| formula | space group | functional | volume per atom [Å3/atom] | experiment |
|---|---|---|---|---|
| RhPdAl2 | Fm-3m, no. 225 | r2SCAN meta-GGA | 13.7 | - |
| Ca3PBrCl2 | P4/mmm | DFT (PBEsol) | 26.2 | - |
| LuBi3(AsO4)4 | P-4m2, no. 115 | r2SCAN meta-GGA | 13.8 | - |
| Ca4P6N12S | I-43m, no. 217 | r2SCAN meta-GGA | 14.1 | - |
| LiLa3 | Pm-3m, no. 221 | DFT (PBE) | 33.5 | - |
| cubic GdCu5 | - | r2SCAN meta-GGA | 14.3 | GdCu5 (P6/mmm): volume = 14.96 Å³/atom (diffraction) |
| wittichenite BiCu3S3 | - | r2SCAN+rVV10 | 18.6 | volume = 19.26 Å³/atom (diffraction) |
| NaBaScGe2O7 | P-1, no. 2 | DFT (PBEsol) | 14.2 | - |
| La2MgO4 | I4/mmm, no. 139 | r2SCAN meta-GGA | 13.6 | - |
| MoH2 | Fm-3m, no. 225 | r2SCAN+rVV10 | 7.0 | - |
| AgSbF8 | P-1 | r2SCAN+rVV10 | 12.9 | - |
| MoAl12 | Im-3, no. 204 | r2SCAN meta-GGA | 16.5 | - |
| NbSeS | P-3m1, no. 164 | DFT (PBE) | 23.4 | - |
| ZrAgAu | Cmcm | r2SCAN+rVV10 | 18.6 | - |
| WZ AlAs | - | r2SCAN+rVV10 | 22.7 | AlAs (F-43m): volume = 22.67 Å³/atom (diffraction) |
| NbRuAs | Ima2, no. 46 | r2SCAN meta-GGA | 15.3 | - |